Calculated properties

PET-MAD-S 1.6 (machine-learned potential) run on CuSn₄ (Ccce) (remark: doubtful: it relaxed to a cell whose proportions differ from the given one's by over 8%) finished: G_VRH = 17.76 GPa, Young's modulus (Voigt–Reuss–Hill average) = 48.31 GPa, VRH Poisson's ratio = 0.360, longitudinal sound speed in the polycrystalline material = 3.366 km s⁻¹, transverse elastic wave velocity in the polycrystal = 1.573 km s⁻¹, Debye temperature ΘD from the average sound velocity = 180.6 K
MACE-MPA-0 (machine-learned potential) run on Rb2MgC2O6 (R-3m) finished: G_VRH = 24.26 GPa, Young's modulus (Voigt–Reuss–Hill average) = 63.01 GPa, VRH Poisson's ratio = 0.298, longitudinal sound speed in the polycrystalline material = 4.975 km s⁻¹, transverse elastic wave velocity in the polycrystal = 2.666 km s⁻¹, Debye temperature ΘD from the average sound velocity = 368.3 K
PET-OMat-S (machine-learned potential) run on tellurium-I finished: G_VRH = 11.33 GPa, Young's modulus (Voigt–Reuss–Hill average) = 29.48 GPa, elastic constant C11 = 31.87 GPa, elastic constant C12 = 15.99 GPa, elastic constant C13 = 21.41 GPa, elastic constant C33 = 49.42 GPa [experimental value: shear modulus 16.7 GPa (A8), Young's modulus 41.369 GPa, C11 32.7 GPa (single crystal, 295 K, sound velocity), C12 8.45 GPa (single crystal), C13 24.5 GPa (single crystal), C33 72.2 GPa (trigonal, single crystal)]
r2SCAN+rVV10 run on Be₃CaO₄ (I-42m) finished: G_VRH = 64.61 GPa, Young's modulus (Voigt–Reuss–Hill average) = 170.9 GPa, elastic constant C11 = 308.9 GPa, elastic constant C12 = 127.2 GPa, elastic constant C13 = 144.6 GPa
DFT-PBE run on zinc-blende ZnS (F-43m) finished: G_VRH = 23.13 GPa, Young's modulus (Voigt–Reuss–Hill average) = 61.27 GPa, elastic constant C44 = 32.39 GPa, transverse elastic wave velocity in the polycrystal = 2.422 km s⁻¹, Debye temperature ΘD from the average sound velocity = 295.1 K [experimental value: shear modulus 33 GPa (cubic, 293 K, polycrystal average from single-crystal data), Young's modulus 74.5 GPa (zinc blende), C44 44.8 GPa (zincblende), transverse speed of sound 2.776 km/s (295 K, Voigt-Reuss-Hill average of measured elastic constants), Debye temperature 315 K (cubic, 300 K)]
DFT-PBEsol run on CaMg₂Bi₂ (P-3m1) finished: G_VRH = 23.97 GPa, Young's modulus (Voigt–Reuss–Hill average) = 59.49 GPa, elastic constant C11 = 72.59 GPa, elastic constant C12 = 26.38 GPa, elastic constant C13 = 21.42 GPa
MEAM (force field) run on Pt7Ni (P2/m) finished: G_VRH = 68.44 GPa, Young's modulus (Voigt–Reuss–Hill average) = 189.7 GPa, VRH Poisson's ratio = 0.386, longitudinal sound speed in the polycrystalline material = 4.258 km s⁻¹, transverse elastic wave velocity in the polycrystal = 1.838 km s⁻¹, Debye temperature ΘD from the average sound velocity = 253.0 K
DFT-PBEsol run on aluminum monophosphide (Pa-3), on the lattice of AlAs finished: G_VRH = 45.46 GPa, Young's modulus (Voigt–Reuss–Hill average) = 104.3 GPa, elastic constant C11 = 109.2 GPa, elastic constant C12 = 19.21 GPa, elastic constant C44 = 45.77 GPa